Computed values

Task: estimate the PBEsol result for tetragonal Hf$_{3}$Ni$_{2}$Cu in P4/mmm.
Answer: V/N 16 Å³/atom

Task: estimate the PBEsol result for orthorhombic In$_{2}$S$_{2}$Te in Immm.
Answer: V/N 27 Å³/atom

Q: What does r2SCAN give for trigonal BaTiNb$_{2}$O$_{8}$ in P$\bar{3}$m1 ([11$\bar{2}$0] axis strained uniaxially by +1.5%)?
A: The V/N is 17 Å³/atom.

Q: What does HSE06 give for monoclinic Pb$_{5}$S$_{4}$Se in C2/m?
A: The V/N is 27 Å³/atom.

Task: estimate the MACE-MPA-0 (machine-learned potential) result for tetragonal Zn$_{2}$GeO$_{4}$ (zinc germanate) in I$\bar{4}$2m.
Answer: V/N 14 Å³/atom
In experiments on Zn2GeO4 (R-3), the volume is 13.41 Å³/atom (diffraction).

Task: estimate the r2SCAN result for tetragonal CsLiSe in P4/nmm.
Answer: V/N 29 Å³/atom

Q: What does MACE-MPA-0 (machine-learned potential) give for hexagonal zirconium monoxide?
A: The V/N is 13 Å³/atom.
Experimentally, ZrO (Fm-3m) has a volume of 12.33 Å³/atom (diffraction).

Task: estimate the HSEsol result for orthorhombic BaMgAl$_{3}$ in F222.
Answer: V/N 25 Å³/atom